crystal; symmetry; system; measured; theory; remark; result
tetragonal ordered YSc0.5In0.5N2; #99; -; -; SCAN0; -; calculated Eg^dir 2.462 eV
wakefieldite (yttrium orthovanadate); -; (001)-plane biaxial strain: -4.5%; unstrained YVO4 (I41/amd): highest zone-centre phonon = 891.1 cm⁻¹ (Raman); r²SCAN; without LO-TO splitting; highest-frequency Γ mode without LO–TO splitting 977 cm-1
thortveitite-type indium germanate; -; (001)-plane biaxial strain: +1%; -; PET-OMAD-S (machine-learned potential); -; "E(ε) − E(0) 1.414 meV atom⁻¹; mean in-plane stress (negative in compression) 1.722 GPa"
trigonal ordered Rb0.5K0.5ZnP; #164; -; -; PBEsol; -; mean atomic volume 25 Å3/atom
B2PAs; I-42d; -; -; PBEsol; -; mean atomic volume 13 Å3/atom
trigonal AlSCl; #156; +0.5% strain applied along the [1-100] axis; -; r²SCAN+D3(BJ); without LO-TO splitting; highest-frequency Γ mode without LO–TO splitting 583 cm-1
InGaSb2; R3m; -; Ga0.5In0.5Sb (alloy, F-43m): band gap = 0.43 eV; HISS; doubtful; calculated band gap Eg 0.6 eV
trigonal Ga5InP3As3; #156; -; -; PET-MAD-S 1.6 (machine-learned potential); -; "stiffness matrix element C44 33.50 GPa; VRH Poisson's ratio 0.251; Vickers hardness predicted by an empirical model 6.152 GPa; polycrystalline longitudinal sound velocity 5.041 km/s; transverse acoustic velocity vT in polycrystalline form 2.906 km/s; Debye temperature from elastic constants 340.8 K"